First-principles data

orthorhombic Br3CsPb, +2% uniaxial strain along [001]; r2SCAN; mean atomic volume: 38.8 A^3/atom; vs measured: unstrained Br3CsPb (Pnma): volume 39.83 Å³/atom (diffraction)
Hf5IrGa2 intermetallic in I4/mmm, no. 139; vdW-DF-C09; mean atomic volume: 18.3 A^3/atom
NbW2Pt2Al4 in C222, at 4 GPa; PET-OMAD-S (machine-learned potential); mean atomic volume: 15.0 A^3/atom
ZnPd2In in P4/mmm; PET-OMat-S (machine-learned potential); mean atomic volume: 16.2 A^3/atom
AsBiCa2OSr2 in I4mm, no. 107, -1.5% biaxial strain in the (110) plane; PET-OMat-S+D3(BJ) (machine-learned potential); mean atomic volume: 25.5 A^3/atom
MnFe3Te4 (manganese iron telluride) in P-42m, no. 111; PET-OMat-S (machine-learned potential); mean atomic volume: 23.2 A^3/atom
HfSi2O6 in C222; r2SCAN; mean atomic volume: 16.8 A^3/atom
OSY in Cm, no. 8; r2SCAN; mean atomic volume: 18.4 A^3/atom
GeH6Hg in Fm-3m, no. 225; r2SCAN+D3(BJ); mean atomic volume: 11.8 A^3/atom
K2PdHg2Cl8 (potassium palladium mercury chloride) in C2/m, no. 12, +1.5% biaxial strain in the (100) plane; LDA (remark: doubtful: it relaxed to a cell whose proportions differ from the given one's by over 8%); mean atomic volume: 22.9 A^3/atom
GaAl4N5 (gallium aluminum nitride) in Imm2, no. 44; LDA; mean atomic volume: 10.5 A^3/atom
C26H10N4O4 in P-1, no. 2; r2SCAN+D3(BJ); mean atomic volume: 10.8 A^3/atom
Rb4AuI2Cl in Cmmm; r2SCAN; mean atomic volume: 45.7 A^3/atom
Cd4Se3Te in R3m, no. 160; PBEsol; mean atomic volume: 29.7 A^3/atom
HgLi2S3SeSi in Cm, no. 8, Cm order with 67% unlike pairs; PET-OMat-S (machine-learned potential); mean atomic volume: 22.0 A^3/atom
GdPdBi in P4/nmm; PBEsol; mean atomic volume: 26.3 A^3/atom
Na2FeH4 (sodium iron hydride) in Fmmm, no. 69, spins 120° spiral; LDA; mean atomic volume: 8.7 A^3/atom
BaSrRu2O6 in P63/mmc, at 6 GPa; PET-OMAD-S (machine-learned potential); mean atomic volume: 12.3 A^3/atom
Pt7Ni5 intermetallic in Pmm2, no. 25, -2% biaxial strain in the (010) plane; MEAM (force field); mean atomic volume: 13.3 A^3/atom
TiRh4Zn2Ge (titanium rhodium zinc germanide) in P4/mmm, no. 123, +1% biaxial strain in the (001) plane; r2SCAN; mean atomic volume: 13.7 A^3/atom
PtBi2SnO6 (platinum bismuth tin oxide) in R3, no. 146; PBEsol; mean atomic volume: 14.0 A^3/atom
Co4Cu3 intermetallic in I4/mmm, no. 139; MACE-MPA-0 (machine-learned potential); mean atomic volume: 11.4 A^3/atom
Sc5Co4Sb in P4/mmm; SevenNet-l3i5 (machine-learned potential); mean atomic volume: 17.1 A^3/atom
C3H6N8 in P-1, no. 2, at 1 GPa; r2SCAN+rVV10; mean atomic volume: 7.9 A^3/atom; vs measured: C3H6N8 (P-1) at ambient pressure: volume 8.57 Å³/atom (150 K, diffraction)
LaPtIn4Ga2 intermetallic in P4/mmm, no. 123, +3% biaxial strain in the (001) plane; r2SCAN; mean atomic volume: 23.6 A^3/atom
hexagonal Gd2O3 in P-3m1, no. 164, +1% biaxial strain in the (10-10) plane; MACE-MPA-0 (machine-learned potential); mean atomic volume: 14.5 A^3/atom; vs measured: unstrained Gd2O3 (Ia-3): volume 15.70 Å³/atom (diffraction)
OS2Sb2 in C2/m, no. 12; MACE-MPA-0+D3(BJ) (machine-learned potential); mean atomic volume: 21.3 A^3/atom; vs measured: OS2Sb2 (P-1): volume 22.01 Å³/atom (diffraction)
Ag3TlZrS4 (silver thallium zirconium sulfide) in P-43m, no. 215, +1% biaxial strain in the (001) plane; HSE06; mean atomic volume: 28.3 A^3/atom
WO2 (tungsten oxide) in C2/c, no. 15; rev-vdW-DF2; mean atomic volume: 11.2 A^3/atom; vs measured: WO2 (P21/c): volume 11.09 Å³/atom (diffraction)
I2OS in P21/c, no. 14, at 1 GPa; rev-vdW-DF2; mean atomic volume: 28.0 A^3/atom
Hf3Zr2VN6 (hafnium zirconium vanadium nitride) in P3m1, no. 156, -1% biaxial strain in the (0001) plane; PBEsol; mean atomic volume: 10.9 A^3/atom
Ti2PtNiSi2 in R3m; LAK; mean atomic volume: 15.9 A^3/atom